Task: estimate the DFT-HSE06 result for Lu<sub>2</sub>C<sub>3</sub>N<sub>6</sub> (space group R32, No. 155) (+0.75% (10-10) biaxial strain).
Answer: calculated minimum direct band gap 4.990 eV

Q: What does HLE17 give for Cu2InAlOSe3 (space group P1, No. 1)?
A: The calculated minimum direct band gap is 0.635 eV.

Task: estimate the WC result for Mg<sub>3</sub>CdTe<sub>4</sub> (space group P-43m, No. 215) (under uniaxial strain of -1% in the [111] direction).
Answer: calculated minimum direct band gap 1.861 eV
In experiments on Mg3CdTe4 (alloy, F-43m), the band gap is 2.8 eV (film).

Task: estimate the HISS+SOC result for CaLa<sub>2</sub>SnO<sub>6</sub> (space group R3, No. 146) (constrained to the PbLa<sub>2</sub>SnO<sub>6</sub> lattice).
Answer: calculated minimum direct band gap 5.899 eV

Q: What does DFT-PBEsol give for In<sub>2</sub>AlGa<sub>3</sub>Sb<sub>6</sub> (space group P1, No. 1) (remark: doubtful: the gap is so narrow that the bands may be crossed or inverted)?
A: The calculated minimum direct band gap is 0.038 eV.

Task: estimate the DFT-HSE06 result for GaGeP (space group P3m1, No. 156).
Answer: calculated minimum direct band gap 1.505 eV, directional harmonic mean hole mass ⟨1/m<sub>h</sub>*⟩⁻¹ 0.161 m₀, Voigt–Reuss–Hill shear modulus 56.24 GPa, isotropic Young's modulus in the Voigt–Reuss–Hill (VRH) scheme 137.0 GPa, elastic stiffness c11 163.2 GPa and elastic stiffness c12 43.82 GPa

Task: estimate the DFT-PBEsol result for MgZn7S7Se (space group P3m1).
Answer: calculated minimum direct band gap 1.653 eV

Q: What does AM05 give for NaBaSF (space group P4/nmm, No. 129) (under uniaxial strain of +1.2% in the [001] direction)?
A: The calculated minimum direct band gap is 3.247 eV.

Task: estimate the DFT-r2SCAN result for ScKTe<sub>2</sub> (space group P-3m1, No. 164).
Answer: calculated minimum direct band gap 1.523 eV

Task: estimate the DFT-PBEsol result for Cs<sub>2</sub>K<sub>2</sub>Cd<sub>4</sub>AsP<sub>3</sub> (space group Cm, No. 8) (under 0.5 GPa).
Answer: calculated minimum direct band gap 0.224 eV

Q: What does HSE12 give for ScAlN<sub>2</sub> (space group Pmmn, No. 59)?
A: The calculated minimum direct band gap is 2.385 eV.

Task: estimate the DFT-PBEsol result for Ca<sub>2</sub>ZrO<sub>4</sub> (space group Pbam, No. 55).
Answer: calculated minimum direct band gap 3.814 eV

Task: estimate the r2SCANh result for CsKTe (space group F-43m, No. 216).
Answer: calculated minimum direct band gap 3.025 eV

Q: What does DFT-HSE06 give for TlCdFBr<sub>2</sub> (space group P2<sub>1</sub>/m, No. 11)?
A: The calculated minimum direct band gap is 4.082 eV.

Task: estimate the DFT-HSE06 result for ScGa<sub>4</sub>N<sub>5</sub> (space group I-4m2, No. 119) (constrained to the ScAl<sub>4</sub>N<sub>5</sub> lattice).
Answer: calculated minimum direct band gap 3.642 eV

Q: What does DFT-HSE06 give for fluorite CeO<sub>2</sub>?
A: The calculated minimum direct band gap is 3.647 eV.
Experiment gives it a smallest direct gap of 3.27 eV (cubic fluorite, powder, UV-vis absorption).